* Ir$_2$Cu$_2$Ni (space group C2/m): r2SCAN+SOC calculated band gap 0.0 eV
* MgHg3SeTe2S (space group Pm): r2SCAN+rVV10 calculated band gap 0.0 eV
* ScSbS2 (space group P1): r2SCANh calculated band gap 1.4 eV
* rhombohedral barium titanium oxide: BEEF-vdW calculated band gap 2.6 eV; vs experiment: BaTiO3 (tetragonal, P4mm): band gap = 3.26 eV (298 K)
* NbTa3Si2 (space group Fmm2), on the lattice of HfTa3Si2: BEEF-vdW calculated band gap 0.0 eV
* KRhS$_2$ (space group R$\bar{3}$m): LDA (VWN) calculated band gap 0.0 eV
* gallium(III) chloride (GaCl$_3$) (space group P$\bar{1}$), at p = 3 GPa: evGW@r2SCAN calculated band gap 7.2 eV
* δ1-molybdenum mononitride, sheared by +1.2% between the [11$\bar{2}$0] and [0001] axes: DFT (PBEsol) calculated band gap 0.0 eV; vs experiment: unstrained MoN (P63mc): band gap = 0 eV (a metal, no gap)
* RbKO (space group P4$_2$/mmc): GW (G0W0@HSE06) calculated band gap 3.3 eV
* Cs$_2$SnCl$_2$I$_2$ (space group I4/mmm), +1.6% (100) biaxial strain: HISS+SOC calculated band gap 2.1 eV; vs experiment: unstrained Cs2SnCl2I2 (I4/mmm): optical gap = 2.62 eV
* Sc3AlO (space group Pmmm), on the lattice of Sc3InO: HISS calculated band gap 0.0 eV
* Ag$_2$CS$_3$ (space group P2$_1$/m): HISS calculated band gap 1.0 eV
* zinc-blende aluminum nitride, -3% [110] uniaxial strain, lateral dimensions fixed: optB88-vdW calculated band gap 3.4 eV; vs experiment: unstrained AlN (zinc blende, F-43m): band gap = 5.34 eV (indirect)
* chalcopyrite silver aluminum disulfide, uniaxial [001] strain of -2%: HSE06 hybrid DFT calculated band gap 3.2 eV; vs experiment: unstrained AgAlS2 (I-42d): band gap = 3.13 eV (single crystal, room-temperature gap)
* Y$_2$InSn (space group Amm2): N12-SX calculated band gap 0.0 eV
* cubic strontium titanium oxide: r2SCAN meta-GGA calculated band gap 2.3 eV; vs experiment: band gap = 3.2 eV (298 K)
* RbKPdBrCl3 (space group Pm): r2SCAN meta-GGA calculated band gap 1.7 eV
* Al$_2$Se$_2$S (space group Cm), constrained to the Ga$_2$Se$_2$S lattice: rVV10 calculated band gap 1.7 eV
* Rb$_3$CdH$_5$ (space group I4/mcm), +1.6% (001) biaxial strain: revM06 calculated band gap 5.7 eV
* Ta2WCO2 (space group Amm2), on the lattice of Ta2WCN2: OFR2 calculated band gap 0.0 eV
* AlSiTe (space group R$\bar{3}$m): HSE06 hybrid DFT calculated band gap 1.5 eV
* Ba2TaSnO6 (space group P4/mmm), +1.5% uniaxial strain along [110]: HSE06 hybrid DFT calculated band gap 0.0 eV
* AlSiCN (space group P3m1): HSE06 hybrid DFT calculated band gap 4.4 eV
* copper magnesium tin sulfide (Cu$_2$MgSnS$_4$) (space group I$\bar{4}$): HSEsol calculated band gap 1.4 eV; vs experiment: Cu2MgSnS4 (I-4): band gap = 1.55 eV (film, optical absorption)
* Ti$_2$RhAl$_8$ (space group P4/mmm): PBEsol+SOC calculated band gap 0.0 eV
* Zn$_3$Al (space group Cmmm): optPBE-vdW calculated band gap 0.0 eV
* In4BAs3Sb2 (space group Cm): HSE06 hybrid DFT calculated band gap 0.0 eV
* BaNbP$_2$O$_8$ (space group C2/m), uniaxial [100] strain of +1.5%: DFT-LDA (remark: doubtful: a missing or small moment may come from starting with too little spin, or none) calculated band gap 0.0 eV
* wurtzite indium(III) antimonide (space group P6$_3$mc), -4.5% (0001) biaxial strain: WC calculated band gap 0.0 eV; vs experiment: unstrained InSb (sphalerite, F-43m): band gap = 0.18 eV (at Γ)
* SrZn$_2$Ge$_2$ (space group P$\bar{3}$m1), constrained to the SrSn$_2$Ge$_2$ lattice: SG4 calculated band gap 0.0 eV; vs experiment: unstrained SrZn2Ge2 (I4/mmm): band gap = 0 eV (metallic, no gap)
* Al$_5$N$_2$P$_3$ (space group R3m): HISS calculated band gap 1.2 eV
* Y2ScInN4 (space group P4/mmm), -1.5% biaxial strain in the (001) plane: DFT (PBEsol) calculated band gap 0.0 eV